Calculated properties

In experiments on SrZnO2 (Pnma), the volume is 13.90 Å³/atom (diffraction). When strontium zinc oxide (SrZnO2) in R-3m, rhombohedral is calculated with DFT-r2SCAN, the mean atomic volume is 19 Å³/atom.

When O1 S1 Zn2 in I-42d, tetragonal is calculated with MACE-MPA-0+D3(BJ) (machine-learned potential), the B_0 is 94 GPa.

We ran TM on C1 N2 Nb1 Ta2 in Pm, monoclinic (remark: doubtful: it includes the strain energy of another functional's geometry) and found that its heat of formation is -0.9 eV/atom.

When Ca3 Ga3 Ge2 O14 Sb1 in P321, trigonal is calculated with DFT-PBEsol, the B_0 is 107 GPa.

We ran DFT-PBEsol on La1 Os1 Sc1 in P4/nmm, tetragonal (remark: without LO-TO splitting) and found that its highest-frequency Γ mode without LO–TO splitting is 265 cm^-1.

We ran HISS on Ta3W2Ti in Cmm2 and found that its calculated VBM–CBM gap is 0.0 eV.

We ran DFT-HSE06 on L12 ZrPt3 and found that its minimum optical phonon frequency ω_min at the Γ point (imaginary modes negative) is 115.3 cm^-1.

When CsKTl2O2 in Cm is calculated with DFT-PBEsol, the mean atomic volume is 26 Å³/atom.

When Ir2Si3 in P63/mmc is calculated with DFT-HSE06, the mean atomic volume is 15 Å³/atom.

When Ag2 Ga1 Rh1 in P4/mmm, tetragonal is calculated with PET-MAD-S 1.6 (machine-learned potential), the mean atomic volume is 16 Å³/atom.

When Au1 Bi1 Ge1 in P3m1, trigonal is calculated with WC, the heat of formation is 0.1 eV/atom.

We ran WC on As1 Na3 Sb2 Sr3 in P-62m, hexagonal and found that its mean atomic volume is 30 Å³/atom.

We ran DFT-r2SCAN on Sc3Ir2Zn in P4/mmm and found that its direction-averaged ω_p is 3.769 eV, its in-plane Drude plasma frequency is 3.485 eV, its free-carrier plasma energy in the c direction is 4.281 eV, its direction-averaged ρλ is 21.56 10⁻¹⁶ Ω m², its ρλ figure of merit for basal-plane transport is 24.59 10⁻¹⁶ Ω m² and its ρ × λ parallel to the c axis is 17.30 10⁻¹⁶ Ω m².

We ran AM05 on Ag1 Ga1 Mn2 Se4 in I-42m, tetragonal (remark: not the ground state) and found that its maximum site-projected spin moment is 4.283 Bohr magnetons.

When Pd4 Ru2 Sc3 Zr3 in I4/mmm, tetragonal (biaxially strained by +1.6% in the (110) plane, cell otherwise fixed) is calculated with DFT-PBEsol, the density of states within about 0.4 eV of the Fermi energy is 0.702 states/eV per atom, the strain-induced change in total energy is 9.207 meV/atom and the avg. in-plane stress (+ = tension) is 5.073 GPa.

We ran MACE-MPA-0+D3(BJ) (machine-learned potential) on In1 S4 Sb1 in P2/m, monoclinic (-1.5% [010] uniaxial strain, lateral dimensions fixed) (remark: doubtful: it relaxed to a cell whose proportions differ from the given one's by over 8%) and found that its strain-induced change in total energy is 1.977 meV/atom and its uniaxial normal stress (compression negative) is -1.978 GPa.